First-principles data

Heusler Ni2TiGa in No. 225 by r2SCAN+D4 → net moment 0.0 μB per atom
skutterudite RhAs3 by optB86b-vdW → calculated band gap 0.0 eV
α-NbO2 by RPBE → longitudinal speed of sound 7.18 km/s, transverse speed of sound 3.69 km/s, Debye temperature 533 K [experimental value: longitudinal speed of sound = 7.877 km/s (tetragonal, 298 K, Hill average from single-crystal constants, ultrasonic pulse), transverse speed of sound = 4.041 km/s (tetragonal, 296 K, Hill average from single-crystal constants, ultrasonic pulse), Debye temperature = 596 K (low-temperature phase (distorted rutile), from elastic constants)]
triclinic Ag6 Mo10 O33 in No. 2 by LDA (remark: it relaxed far from the starting structure; of the electrons alone, at long wavelengths) → refractive index 2.50, birefringence 0.448
X2-Y2SiO5 in C2/c by revPBE → calculated least direct gap 4.93 eV [experimental value: optical gap = 6.69 eV (8 K)]
α-GeSe in Pnma by BEEF-vdW → energy of formation -0.3 eV per atom [experimental value: formation enthalpy = -50.3 kJ/mol (298.15 K)]
galena (PbS) in Fm-3m, on the r2SCAN+rVV10 structure by RPA → cohesive energy 3.51 eV per atom [experimental value: cohesive energy = 574.2 kJ/mol (standard enthalpy of atomisation at 298 K)]
antifluorite Mg2Ge by r2SCAN → longitudinal speed of sound 6.25 km/s, transverse speed of sound 3.99 km/s, Debye temperature 469 K [experimental value: Debye temperature = 363 K]
orthorhombic Ag2SO4 in Fddd by vdW-DF2 → volume 15 Å³ per atom [experimental value: volume = 13.40 Å³/atom (diffraction)]
α-LiFePO4 by PBEsol+U (remark: on the crystal relaxed again in that, with a U of 3.5 eV on Fe) → static permittivity 9
cubic Yb in No. 225 by PBE0 → volume 42 Å³ per atom [experimental value: Yb (P63/mmc): volume = 41.63 Å³/atom (diffraction)]
orthorhombic Eu1 Li1 P1 Se4 in No. 40 by PBEsol → lattice constant a 9.642 Å, lattice constant b 9.727 Å, lattice constant c 7.216 Å [experimental value: a = 10.559, b = 10.415, c = 6.492 Å (crystal structure refinement, on the paper's own axes)]
orthorhombic NaBF4 by r2SCAN-L → energy of formation -3.0 eV per atom [experimental value: formation enthalpy = -3.186 eV/atom (298.15 K, National Bureau of Standards critical evaluation of thermochemical measurements)]
monoclinic Al1 F6 Na3 in No. 14 by r2SCAN+D4 → volume 11 Å³ per atom [experimental value: volume = 11.74 Å³/atom (diffraction)]
spinel CdCr2Se4 in Fd-3m by OFR2 → spin moment of Cr 2.81 μB
Magnéli phase V5O9 by r2SCAN → spin moment of V 1.29 μB